DFT results

Within HSE06 hybrid DFT, MgHg2Zn2Se5 (I-4m2) is found to have a V/N of 26 Å^3/atom.
Ta<sub>4</sub>Sr<sub>2</sub>Pb<sub>3</sub>Ba<sub>3</sub>O<sub>18</sub> (P-6, No. 174) was studied in GGA-PBEsol, where its formation energy per atom equals -2.7 eV per atom.
Pb<sub>3</sub>GeSi<sub>6</sub> (R3m, No. 160) was studied in PET-OMat-S (machine-learned potential), where its compression modulus equals 50 GPa.
V2Ta3 (R-3m) was studied in GGA-PBEsol, where its bulk resistivity at room temperature equals 28 μΩ·cm.
Cd5Ag (P4/mmm) was studied in GGA-PBEsol, where its lowest q = 0 optical phonon frequency ν<sub>opt</sub> (minus sign if imaginary) equals 25.35 cm-1.
Within r²SCAN+rVV10, Sn<sub>2</sub>As<sub>2</sub>Te<sub>5</sub> (P-3m1, No. 164) (+2% (0001) biaxial strain) is found to have a V/N of 30 Å^3/atom.
Within DFT-LDA, BaSrZnF6 (Imm2) is found to have a formation energy per atom of -3.7 eV per atom.
Within HISS, BaSr3O4 (Pm-3m) (+2% biaxial strain in the (001) plane, other dimensions held) is found to have a computed bandgap of 4.5 eV.
Cu3Au-type InNi<sub>3</sub> (+2% uniaxial deformation along [110]) was studied in DFT-LDA, where its density of electronic states g(E) within roughly 0.2 eV on either side of the Fermi level equals 1.203 states/eV per atom, its mean carrier speed at the Fermi energy equals 2.164 10⁵ m/s, its spin polarization ratio near the Fermi energy equals -25.12 %, its maximum site-projected spin moment equals 0.168 Bohr magnetons, its strain energy equals 2.659 meV/atom and its longitudinal stress in uniaxial tension (+) or compression (−) equals 3.429 GPa.
Pd<sub>2</sub>Au<sub>5</sub>Ni (C222, No. 21) was studied in GGA-PBEsol, where its computed bandgap equals 0.0 eV.
Within HISS, In2GeS (I-42d) (remark: doubtful) is found to have a harmonic mean of the directional hole effective masses of 0.242 m₀.
ordered Mg<sub>0.75</sub>Zn<sub>0.25</sub>O (P-43m, No. 215) (under 16 GPa) was studied in WC, where its V/N equals 11 Å^3/atom.
Rb<sub>3</sub>SeF (Pm-3m, No. 221) was studied in PBEsol+D3, where its formation energy per atom equals -1.9 eV per atom.
Na<sub>2</sub>N<sub>2</sub>C<sub>2</sub>SO (Pm, No. 6) was studied in MACE-MPA-0+D3(BJ) (machine-learned potential), where its V/N equals 18 Å^3/atom.
VCsTe<sub>2</sub> (C2/c, No. 15) was studied in r2SCAN meta-GGA, where its V/N equals 41 Å^3/atom.
In experiments on SnPdHf (F-43m) at ambient pressure, the volume is 20.83 Å³/atom (diffraction). half-Heusler SnPdHf (F-43m, No. 216) (under 1.5 GPa) was studied in r2SCAN meta-GGA, where its V/N equals 21 Å^3/atom.
Within GFN1-xTB (tight binding), Al<sub>5</sub>Ga<sub>2</sub>As<sub>5</sub>Sb<sub>2</sub> (R3m, No. 160) is found to have a V/N of 24 Å^3/atom.
TlGa3Al2N6 (P3m1) was studied in r2SCAN meta-GGA (remark: without LO-TO splitting), where its top zone-centre optical mode equals 818 cm-1.
Pt<sub>2</sub>P<sub>3</sub>N (P2<sub>1</sub>, No. 4) was studied in HSE06 hybrid DFT, where its V/N equals 14 Å^3/atom.
Within r²SCAN+D3(BJ), AgSrI<sub>2</sub>Br (C2, No. 5) is found to have a formation energy per atom of -1.6 eV per atom.
Experimentally, Sb2Te3 (R-3m) has a hole mass of 0.34 m_e (300 K). antimony(III) telluride (Fdd2, No. 43) was studied in DFT-LDA (remark: doubtful: the gap is so narrow that the bands may be inverted), where its harmonic mean of the directional hole effective masses equals 0.169 m₀.
Within r²SCAN+D3(BJ), Si2Sb2TeSe5 (P1) is found to have a lowest q = 0 optical phonon frequency ν<sub>opt</sub> (minus sign if imaginary) of 39.53 cm-1.
Ta2WCN2 (Amm2) was studied in r2SCAN meta-GGA, where its V/N equals 11 Å^3/atom.
Within r2SCAN meta-GGA, cobalt monogermanide (Pnma, No. 62) (-2% (010) biaxial strain) (remark: without LO-TO splitting) is found to have a top zone-centre optical mode of 310 cm-1.